Computed values

GFN1-xTB (tight binding) gives 4H-SiC in P63mc (-1.5% equibiaxial strain in (0001)) a V/N of 11.0 Å³/atom. In experiments on unstrained SiC (R3m), the volume is 10.33 Å³/atom (diffraction).
PET-OMAD-S (machine-learned potential) predicts that Ag5SbS4 in Cmc21 (-2% biaxial strain in the (010) plane) has a V/N of 19.7 Å³/atom. Experiment gives unstrained Ag5SbS4 (Cmc21) a volume of 20.87 Å³/atom (diffraction).
PBE+D3(BJ) gives TaSSe in R3m a V/N of 19.9 Å³/atom.
RPBE gives MgCNi3 in Pm-3m a V/N of 11.4 Å³/atom.
PBE+U predicts that RbMn2F5 in Imma has a V/N of 17.7 Å³/atom.
DFT (r2SCAN) gives ordered Sn0.5Si0.125Ge0.375 in P3m1 a V/N of 28.4 Å³/atom.
DFT-PBEsol gives KFe2BiAs in I4mm a V/N of 21.3 Å³/atom.
SevenNet-0 (machine-learned potential) gives RbNaBeF4 in P63 a V/N of 17.1 Å³/atom.